{"compound": "VCuK₂S₄", "space_group": "Fddd, #70", "system": "substitutional As impurity at the S site, substitution level 1/16", "method": "r2SCAN", "remark": "doubtful", "computed largest energy gap near the Fermi level [eV]": 0.618}
{"compound": "Sb₂AsS₂", "space_group": "C2/m, #12", "method": "HSE06+D3(BJ)", "computed largest energy gap near the Fermi level [eV]": 0.333, "computed E_LUMO − E_HOMO [eV]": 0.333}
{"compound": "BaAs₂O₆", "space_group": "C2/c, #15", "system": "substitutional I impurity at the As site (6-fold site), substitution level 1/8", "method": "HSE06", "computed largest energy gap near the Fermi level [eV]": 3.977, "computed E_LUMO − E_HOMO [eV]": 3.977}
{"compound": "ZrKCs₂OF₅", "space_group": "I4mm, #107", "system": "neutral F-site vacancy (6-fold site), 30-atom supercell", "method": "HSE06", "computed largest energy gap near the Fermi level [eV]": 4.326, "computed E_LUMO − E_HOMO [eV]": 0.000}
{"compound": "SnZn₂GeN₄", "space_group": "I4̄, #82", "system": "substitutional Ga impurity at the Ge site, substitution level 1/5", "method": "TASK", "computed largest energy gap near the Fermi level [eV]": 1.614, "computed E_LUMO − E_HOMO [eV]": 0.000}
{"compound": "B1 BaO", "system": "substitutional Ge impurity at the O site, substitution level 1/27", "method": "Hartree-Fock", "remark": "doubtful", "computed largest energy gap near the Fermi level [eV]": 7.033, "computed E_LUMO − E_HOMO [eV]": 7.033, "expt.": "undoped BaO (rocksalt, Fm-3m): band gap 4.0 eV"}
{"compound": "Zn2TiO4", "space_group": "P4322", "system": "Hf substituting for Ti, 1 in 4", "method": "PBEsol", "computed largest energy gap near the Fermi level [eV]": 2.454, "computed E_LUMO − E_HOMO [eV]": 2.454, "expt.": "undoped Zn2TiO4 (cubic inverse spinel, Fd-3m): optical gap 3.44 eV (direct Tauc plot, phase assigned within multiphase powder, diffuse reflectance Tauc plot)"}
{"compound": "CdHg5STe5", "space_group": "Cm", "method": "HISS", "remark": "doubtful", "computed largest energy gap near the Fermi level [eV]": 0.290, "computed E_LUMO − E_HOMO [eV]": 0.290}
{"compound": "MgNi2O5", "space_group": "C2221", "method": "r2SCAN+rVV10", "computed largest energy gap near the Fermi level [eV]": 0.222, "computed E_LUMO − E_HOMO [eV]": 0.222}
{"compound": "ZnTa2SO5", "space_group": "P1", "system": "middle pair", "method": "r2SCAN", "computed largest energy gap near the Fermi level [eV]": 2.466, "computed E_LUMO − E_HOMO [eV]": 2.466}
{"compound": "TaSc₂LiO₆", "space_group": "R3, #146", "method": "PBEsol", "computed largest energy gap near the Fermi level [eV]": 4.212, "computed E_LUMO − E_HOMO [eV]": 4.212}
{"compound": "GeS₂", "space_group": "Pc, #7", "system": "substitutional Ir impurity at the Ge site (site 5 of 6), substitution level 1/12", "method": "HSE06", "remark": "doubtful", "computed largest energy gap near the Fermi level [eV]": 1.270, "expt.": "undoped GeS2 (phase not stated): band gap 3.4 eV"}
{"compound": "InSc₄Y₂N₇", "space_group": "Imm2, #44", "system": "neutral N-site vacancy (site 2 of 7), 28-atom supercell", "method": "HSE06", "computed largest energy gap near the Fermi level [eV]": 0.850, "computed E_LUMO − E_HOMO [eV]": 0.000}
{"compound": "Cd5S2Se3", "space_group": "Cm", "system": "Li substituting for Cd (site 4 of 5), 1 in 15", "method": "AM05", "computed largest energy gap near the Fermi level [eV]": 0.889, "computed E_LUMO − E_HOMO [eV]": 0.000}
{"compound": "VCdCsCl₆", "space_group": "P312, #149", "system": "neutral interstitial Xe, 27-atom supercell", "method": "r2SCAN", "computed largest energy gap near the Fermi level [eV]": 1.014, "computed E_LUMO − E_HOMO [eV]": 0.902}
{"compound": "MgCd2SeTe2", "space_group": "Imm2", "system": "Hg substituting for Cd (next to 2 Se and 2 Te), 1 in 10", "method": "optB88-vdW", "computed largest energy gap near the Fermi level [eV]": 0.902, "computed E_LUMO − E_HOMO [eV]": 0.902}
{"compound": "NaCs₂AsBr₆", "space_group": "Fm3̄m, #225", "method": "B3LYP", "computed largest energy gap near the Fermi level [eV]": 3.616, "computed E_LUMO − E_HOMO [eV]": 3.616}
{"compound": "Sc₂Mg₃SiO₈", "space_group": "Cm, #8", "system": "neutral Mg-site vacancy (site 2 of 3), 28-atom supercell", "method": "HSE06", "computed largest energy gap near the Fermi level [eV]": 3.423, "computed E_LUMO − E_HOMO [eV]": 1.744, "net spin magnetic moment per cell [μB]": 2, "max. atomic spin moment ms [μB]": 0.802}
{"compound": "Fe₂MgP₂O₈", "space_group": "P1, #1", "system": "neutral O-site vacancy (site 7 of 8), 26-atom supercell", "method": "HSE06", "remark": "doubtful", "computed largest energy gap near the Fermi level [eV]": 2.564, "computed E_LUMO − E_HOMO [eV]": 2.564}
{"compound": "rutile MgF₂", "system": "substitutional O impurity at the F site, O doping level: 12.5%", "method": "mBJ", "computed largest energy gap near the Fermi level [eV]": 7.019, "computed E_LUMO − E_HOMO [eV]": 7.019, "expt.": "undoped MgF2 (P42/mnm): band gap 12.4 eV (reflectance)"}
{"compound": "NaAg3TiSe4", "space_group": "P-43m", "method": "LDA", "computed largest energy gap near the Fermi level [eV]": 1.012, "computed E_LUMO − E_HOMO [eV]": 1.012}
{"compound": "AlIn₃Sc₃N₇", "space_group": "R3m, #160", "system": "neutral N-site vacancy (site 3 of 7), 42-atom supercell", "method": "HSE06", "computed largest energy gap near the Fermi level [eV]": 1.233, "computed E_LUMO − E_HOMO [eV]": 0.000}
{"compound": "Sc2C3N6", "space_group": "R-3c", "system": "B substituting for C, 1 in 12", "method": "HSE06", "computed largest energy gap near the Fermi level [eV]": 3.292, "computed E_LUMO − E_HOMO [eV]": 1.299, "net spin magnetic moment per cell [μB]": 1, "max. atomic spin moment ms [μB]": 0.256}
{"compound": "CuYBaSe₃", "space_group": "Cmcm, #63", "system": "substitutional Ca impurity at the Ba site, substitution level 1/6", "method": "DSH", "computed largest energy gap near the Fermi level [eV]": 2.488, "computed E_LUMO − E_HOMO [eV]": 2.488}
{"compound": "CaGe₂O₅", "space_group": "Pbam, #55", "system": "substitutional Cd impurity at the Ge site (5-fold site), substitution level 1/8", "method": "HSE06", "computed largest energy gap near the Fermi level [eV]": 3.177, "computed E_LUMO − E_HOMO [eV]": 1.267}
{"compound": "wurtz-kesterite SnZnLi₂Se₄", "method": "vdW-DF", "computed largest energy gap near the Fermi level [eV]": 1.784, "computed E_LUMO − E_HOMO [eV]": 1.784, "expt.": "band gap 2.0 eV (monoclinic)"}
{"compound": "cinnabar CdTe", "system": "substitutional Ca impurity at the Cd site, substitution level 1/12", "method": "PBEsol", "computed largest energy gap near the Fermi level [eV]": 0.406, "computed E_LUMO − E_HOMO [eV]": 0.406, "expt.": "undoped CdTe (zinc blende, F-43m): band gap 1.47 eV (298 K)"}
{"compound": "PdTl₂Br₄", "space_group": "P4/mmm, #123", "method": "SG4", "remark": "doubtful", "computed largest energy gap near the Fermi level [eV]": 0.581}
{"compound": "orthorhombic perovskite TiCaO₃", "system": "substitutional Ba impurity at the Ca site, substitution level 1/8", "method": "HSE06", "computed largest energy gap near the Fermi level [eV]": 3.854, "computed E_LUMO − E_HOMO [eV]": 3.854, "expt.": "undoped TiCaO3 (Pnma): band gap 3.4 eV (single crystal)"}
{"compound": "Fe₃Sr₃Si₂SbO₁₄", "space_group": "P321, #150", "method": "r2SCAN", "remark": "not the ground state", "computed largest energy gap near the Fermi level [eV]": 1.792, "computed E_LUMO − E_HOMO [eV]": 1.792}
{"compound": "AlIn₃As₃Sb", "space_group": "Pm, #6", "system": "neutral As antisite on the Al site, 32-atom supercell", "method": "HSE06", "computed largest energy gap near the Fermi level [eV]": 0.837, "computed E_LUMO − E_HOMO [eV]": 0.837}
{"compound": "Ga₄N₃P", "space_group": "I4̄2m, #121", "system": "substitutional C impurity at the N site (site 2 of 2), C doping level: 8.33%", "method": "HSE06", "remark": "doubtful: the cells may be in different spin or electronic states, so their differences needn't come from the stated change", "computed largest energy gap near the Fermi level [eV]": 0.284}